First-principles data

[PBEsol] Co3Ni [P-6m2]: cell volume per atom = 10.4 Å³/atom
[PBEsol] Pt3NiGe2Si2 [Pm], ε_biax = -4.5% in the (001) plane, all other strains zero: average nearest-neighbour interatomic distance = 2.359 angstrom, shortest Pt nearest-neighbour distance = 2.363 angstrom, longest Pt bond length in the first coordination shell = 2.884 angstrom
[PBE] ordered Sc0.75Ga0.25N [P4/mmm]: enthalpy of formation = -1.38 eV atom⁻¹
[Stillinger-Weber (force field)] CdHgZn2S4 [Cm] (remark: without LO-TO splitting): highest-frequency Γ mode without LO–TO splitting = 448 cm⁻¹
[GW (G₀W₀@PBE)] Al5InN6 [P31m]: calculated VBM–CBM gap = 4.21 eV
[SevenNet-0+D3(BJ) (machine-learned potential)] Sn2GeSe6 [P-31m], 4.5 GPa (remark: without LO-TO splitting): highest-frequency Γ mode without LO–TO splitting = 227 cm⁻¹
[SevenNet-l3i5 (machine-learned potential)] Ga3AlPSb3 [P3m1]: GH = 20.49 GPa, VRH Young's modulus = 53.25 GPa, C11 = 69.57 GPa, C12 = 29.63 GPa, C13 = 28.74 GPa, C33 = 86.03 GPa
[GFN1-xTB (tight binding)] In3AlN4 [Pc], +2% biaxial strain in the (001) plane: cell volume per atom = 16.4 Å³/atom
[PBE] cubic PbZrO3 [Pm-3m]: bulk elastic modulus = 157 GPa; vs experiment: PbZrO3 (orthorhombic (I), Pbam): bulk modulus = 154 GPa (Birch-Murnaghan fit with K' fixed at 4, high-pressure X-ray diffraction)
[revTPSS] ScZnAlO4 [R3m], biaxially strained by -1% in the (0001) plane: calculated lowest direct bandgap = 3.218 eV
[TPSS] SrAg2ZrSn2 [R3m], biaxially strained by +1.6% in the (0001) plane: density of states N(E) averaged over approximately EF ± 0.2 eV = 0.212 states/eV per atom
[CHGNet 0.3.0 (machine-learned potential)] Sr2FeCuO6 [Fm-3m], uniaxial [111] strain of +2.4%: cell volume per atom = 11.9 Å³/atom
[PET-MAD-S 1.6 (machine-learned potential)] CsCl-type CsBr [Pm-3m] (remark: without LO-TO splitting): highest-frequency Γ mode without LO–TO splitting = 70 cm⁻¹; vs experiment: highest zone-centre phonon = 76.39 cm⁻¹ (measured phonon dispersion)
[LDA] ordered Ge0.625Si0.375 [R3m], uniaxial [0001] strain of +2.25%: calculated VBM–CBM gap = 0.35 eV
[PBE] Ge2SiN4 [P21/m], uniaxial [001] strain of +3%: longest Ge bond length in the first coordination shell = 1.889 angstrom, avg. transverse strain εT = -0.822 %
[r2SCAN] NbRh [Pmma]: a-axis lattice constant = 4.578 angstrom, unit-cell edge length b = 2.811 angstrom, c-axis lattice parameter = 4.888 angstrom, calculated density = 10.34 g cm⁻³, average nearest-neighbour interatomic distance = 2.741 angstrom, shortest Nb nearest-neighbour distance = 2.741 angstrom; vs experiment: a = 4.51, b = 2.813, c = 4.808 Å (diffraction, on the paper's own axes)